Simulation summary

[DFT-r2SCAN] SnHgCs₂ in C2: V/N = 49.3 Å3/atom
[r²SCAN+U+rVV10] Mn₂AsCl in P3̄m1: V/N = 23.8 Å3/atom
[DFT-r2SCAN] SrHg(CO3)2 in R-3: V/N = 13.3 Å3/atom
[DFT-PBE] Sn₂MgLa₂ in P4/mbm: V/N = 30.4 Å3/atom
[DFT-PBE] Al₃W₂Ta₃ in P6₃/mcm: V/N = 16.6 Å3/atom
[r²SCAN+rVV10] NiIBr in Pnma: V/N = 25.4 Å3/atom
[r²SCAN+U] FeWF6 in P-1: V/N = 13.9 Å3/atom
[DFT-r2SCAN] AuRbS₂ in Pmmm: V/N = 28.2 Å3/atom
[DFT-PBE] Sn₂MgF₆ in Pnnm: V/N = 21.2 Å3/atom
[DFT-r2SCAN] CuLaNaTe₄ in P4/nmm: V/N = 28.7 Å3/atom
[DFT-r2SCAN] LaCl₂F in C2/c: V/N = 24.1 Å3/atom
[r²SCAN+rVV10] AgTe₃ in Im3̄m: V/N = 28.0 Å3/atom [measured: AgTe3 (R3m): volume 28.44 Å³/atom (diffraction)]
[r²SCAN+U] ScFeSrO₄ in C2/m: V/N = 12.0 Å3/atom
[DFT-r2SCAN] NiLi₇N₂ in P3m1: V/N = 12.3 Å3/atom
[r²SCAN+rVV10] CrP₂ (chromium diphosphide) in Pnnm: V/N = 15.0 Å3/atom
[r²SCAN+rVV10] Tl₂GeF₆ (thallium hexafluorogermanate) in Fm3̄m: V/N = 16.5 Å3/atom